[r²SCAN] tetragonal LiAc₂AgO₄ (space group P4/mmm, No. 123): electronic dielectric permittivity εel (r2SCAN meta-GGA) = 4.93
[r²SCAN] trigonal Ga₂HfS₄ (space group P3m1, No. 156): electronic dielectric permittivity εel (r2SCAN meta-GGA) = 6.55
[r²SCAN] rhombohedral Ga₃VO₇ (space group R3m, No. 160): electronic dielectric permittivity εel (r2SCAN meta-GGA) = 3.88
[r²SCAN] orthorhombic TlOCN (space group Ima2, No. 46): electronic dielectric permittivity εel (r2SCAN meta-GGA) = 3.58
[r²SCAN] monoclinic CoSi₃P₃ (space group Cm, No. 8): electronic dielectric permittivity εel (r2SCAN meta-GGA) = 16.29
[r²SCAN] CaAl2SiN4 (space group P3121): electronic dielectric permittivity εel (r2SCAN meta-GGA) = 4.50
[r²SCAN] tetragonal Mg₂HgZnSe₄ (space group I4̄2m, No. 121): electronic dielectric permittivity εel (r2SCAN meta-GGA) = 5.93
[r²SCAN] monoclinic Tl₂Mg₁₂Cd₄InAlSe₁₈ (space group Pm, No. 6): electronic dielectric permittivity εel (r2SCAN meta-GGA) = 5.29
[r²SCAN] monoclinic Mg₄ZnO₅ (space group C2/m, No. 12): electronic dielectric permittivity εel (r2SCAN meta-GGA) = 3.28
[r²SCAN] trigonal LiCuMgSe₂ (space group P3m1, No. 156): electronic dielectric permittivity εel (r2SCAN meta-GGA) = 6.81
[r²SCAN] triclinic InSb₃O₆(PO₄)₂ (space group P1, No. 1): electronic dielectric permittivity εel (r2SCAN meta-GGA) = 3.68
[r²SCAN] tetragonal bismuth oxyselenide (space group I4/mmm, No. 139): electronic dielectric permittivity εel (r2SCAN meta-GGA) = 10.95 [expt.: electronic permittivity 13.3 (single crystal, in the basal plane, infrared reflectivity fit)]
[r²SCAN] SrAgSeF (space group P4/nmm): electronic dielectric permittivity εel (r2SCAN meta-GGA) = 5.12
[r²SCAN] orthorhombic dysprosium oxide (space group Pnma, No. 62): electronic dielectric permittivity εel (r2SCAN meta-GGA) = 4.46 [expt.: Dy2O3 (phase not stated): electronic permittivity 3.42 (optical-region permittivity, evaporated thin film, amorphous or polycrystalline)]
[r²SCAN] hexagonal B₆O₃N₄ (space group P6̄2m, No. 189): electronic dielectric permittivity εel (r2SCAN meta-GGA) = 2.93
[r²SCAN] triclinic Ge₄Se₃S (space group P1̄, No. 2): electronic dielectric permittivity εel (r2SCAN meta-GGA) = 12.26
[r²SCAN] monoclinic TlLuW₂O₈ (space group C2/c, No. 15): electronic dielectric permittivity εel (r2SCAN meta-GGA) = 4.84
[r²SCAN] GeSi13C14 (space group Pmm2): electronic dielectric permittivity εel (r2SCAN meta-GGA) = 6.59
[r²SCAN] triclinic KNaBiS₂ (space group P1̄, No. 2): electronic dielectric permittivity εel (r2SCAN meta-GGA) = 5.05
[r²SCAN] orthorhombic BaSrAg₄Si₂S₈ (space group P222, No. 16): electronic dielectric permittivity εel (r2SCAN meta-GGA) = 5.79
[r²SCAN] hexagonal AlTaN₂ (space group P6₃mc, No. 186): electronic dielectric permittivity εel (r2SCAN meta-GGA) = 10.82
[r²SCAN] ZnBePN3 (space group Cc): electronic dielectric permittivity εel (r2SCAN meta-GGA) = 4.75
[r²SCAN] cubic BiBAsO₃(BO₃) (space group P2₁3, No. 198): electronic dielectric permittivity εel (r2SCAN meta-GGA) = 3.71
[r²SCAN] Be2GeSiN4 (space group I-4): electronic dielectric permittivity εel (r2SCAN meta-GGA) = 4.60
[r²SCAN] monoclinic LiZr₂N₃ (space group C2/m, No. 12): electronic dielectric permittivity εel (r2SCAN meta-GGA) = 9.21
[r²SCAN] rhombohedral SrCaO₂ (space group R3̄m, No. 166): electronic dielectric permittivity εel (r2SCAN meta-GGA) = 3.54
[r²SCAN] monoclinic Li₂TiS₃ (space group C2/m, No. 12): electronic dielectric permittivity εel (r2SCAN meta-GGA) = 9.22
[r²SCAN] AlSF (space group P-6m2): electronic dielectric permittivity εel (r2SCAN meta-GGA) = 3.38
[r²SCAN] tetragonal BeZnSi₂As₄ (space group P4̄2c, No. 112): electronic dielectric permittivity εel (r2SCAN meta-GGA) = 10.44
[r²SCAN] monoclinic InGaF₄ (space group P2₁/c, No. 14): electronic dielectric permittivity εel (r2SCAN meta-GGA) = 3.40
[r²SCAN] tetragonal CdSiSb₂ (space group I4̄2d, No. 122): electronic dielectric permittivity εel (r2SCAN meta-GGA) = 14.73
[r²SCAN] GeSi3C4 (space group I-42m): electronic dielectric permittivity εel (r2SCAN meta-GGA) = 6.81